First-principles data

| Crystal | Symmetry | Case | Theory | Remark | Result | measured |
|---|---|---|---|---|---|---|
| Mg5Se2Te3(100) | C2/m | 18.3 Å thin film | r2SCAN | - | calculated minimum direct band gap 1.682 eV | - |
| HfTiSi2(010) | P21/m | 7.4 Å thin film | WC | - | density of electronic states g(E) within roughly 0.2 eV on either side of the Fermi level 0.609 states/eV per atom | - |
| AlN(10-10) | - | 13.5 Å thin film | PBEsol | - | specific surface energy 2.3 J/m^2 | - |
| Sb2STe2 | R3m | Bi_Te defect (6-fold site), 1 out of 14 | PBE+D3(BJ) | - | substitution energy E_sub 1.1 eV | - |
| GaAl4As5(100) | Imm2 | 8.1 Å thin film | PBE | - | ⟨d_NN⟩ 2.462 Å; vertical distance between the film's topmost and bottommost nuclei 6.602 Å; shortest interatomic distance d_min 2.448 Å | - |
| Co2Al | P-3m1 | - | r2SCAN | - | density of electronic states g(E) within roughly 0.2 eV on either side of the Fermi level 0.550 states/eV per atom; spin polarization P close to the Fermi level -36.78 %; maximum spin magnetic moment on a single atom 2.180 Bohr magnetons | - |
| NaCl-type LiBr | - | Te_Br defect, 1 out of 16 | MACE-MPA-0 (machine-learned potential) | - | substitution energy E_sub 3.1 eV | - |
| In4Se3S | Pm | two-dimensional (2D) nanosheet, 1 ML | r2SCAN+D3(BJ) | doubtful | harmonic average of the effective mass of holes over crystal directions 3.013 m_0 | - |
| TiGeO4 | I41/a | neutral Ge vacancy, 24-atom cell, from the pure elements | r2SCAN | doubtful: it includes the strain energy of another functional's geometry | formation enthalpy 10.7 eV | - |
| KCNS | Pbcm | (010) surface, 9.9 Å film | r2SCAN+rVV10 | - | calculated minimum direct band gap 4.712 eV | - |
| CsBaI3(001) | Pnma | 10.1 Å thin film | HSE06@PBE | - | calculated bandgap 4.7 eV | - |
| GaAlNP(11-20) | P3m1 | 7.0 Å thin film | LDA | doubtful: it includes the strain energy of another functional's geometry | specific surface energy 0.6 J/m^2 | - |
| HfTaN2 | P-6m2 | - | r2SCAN | - | calculated bandgap 0.0 eV | - |
| Al6As5P | P31m | (10-10) surface, 12.0 Å film | WC | - | electron affinity 3.8 eV | - |
| hcp Au | P63/mmc | - | PBE | - | atomic volume 18 Å^3/atom | volume = 17.77 Å³/atom (diffraction) |
| Heusler MnCo2Sb | - | - | PBEsol | - | mean carrier speed at the Fermi energy 3.526 10⁵ m/s; maximum spin magnetic moment on a single atom 3.410 Bohr magnetons | - |
| TaWN2 | Imm2 | (100) surface, 7.2 Å film | r2SCAN | - | density of electronic states g(E) within roughly 0.2 eV on either side of the Fermi level 0.453 states/eV per atom | - |
| InGaSSe | P3m1 | sheet, 4 layers | LDA | - | VBM depth below vacuum 5.8 eV | - |
| InGaO3 | R-3 | (0001) surface, 18.8 Å film | PBEsol | - | specific surface energy 1.2 J/m^2 | - |
| In2Ga3AlAs6 | P1 | neutral Al-on-As antisite (site 6 of 6), 24-atom cell, from the pure elements | MACE-MPA-0 (machine-learned potential) | - | formation enthalpy 2.0 eV | - |
| Bi2Te3 | R-3m | Pb_Bi defect, 25% Pb substitution | PBE+D3(BJ) | - | lattice parameter a 4.357 Å; mean dopant–neighbour distance over the 6 closest atoms 3.190 Å; relative change in mean atomic volume -1.138 % | - |
| cubic Mg2Sn | - | - | WC | doubtful | density of electronic states g(E) within roughly 0.2 eV on either side of the Fermi level 0.068 states/eV per atom | - |
| Ag2Ni2Cd3Sn3 | Pm | - | r2SCAN | - | formation energy from the elements 0.0 eV atom⁻¹ | - |
| KFeSe2 | C2/c | Co substituting for Fe, 1 in 8 | LDA+U | - | total spin magnetic moment of the cell 1 Bohr magnetons; maximum spin magnetic moment on a single atom 3.558 Bohr magnetons | - |
| β-Si3N4(0001) | P63/m | 7.3 Å thin film | HSE06@PBE | - | calculated bandgap 3.3 eV | bulk Si3N4 (amorphous): band gap = 5.0 eV (298 K) |
| RuO2(001) | P42/mnm | 6.2 Å thin film | PBE | - | density of electronic states g(E) within roughly 0.2 eV on either side of the Fermi level 0.576 states/eV per atom | - |
| β-Sn3N4(0001) | - | 6.9 Å thin film | r2SCAN | - | calculated minimum direct band gap 0.497 eV | bulk Sn3N4 (γ, spinel, Fd-3m): band gap = 1.6 eV (direct, approximate) |
| bcc In(001) | - | 5.6 Å thin film | PBEsol | - | specific surface energy 0.5 J/m^2 | In (I4/mmm): mean surface energy = 0.674 J/m² (high temperature, near melting point) |
| HfSeTe | P3m1 | two-dimensional (2D) nanosheet, 2-layer-thick film | PBE+D3(BJ) | - | ⟨d_NN⟩ 2.735 Å; vertical distance between the top and bottom atoms 9.768 Å; average interlayer spacing 6.395 Å | - |
| SnSi7Ge8 | I-4m2 | H_i[0] defect, 32-atom supercell, referenced to the pure elements | PBE | doubtful: it includes the strain energy of another functional's geometry | formation enthalpy 1.4 eV | - |
| Pt2CuAl6(10-10) | P-3m1 | 3.6 Å thin film | PBEsol | - | work function Φ 4.3 eV | - |
| Hf2SnS6 | C2/m | sheet, 2 layers | optB88-vdW | - | harmonic average of the effective mass of holes over crystal directions 0.443 m_0 | - |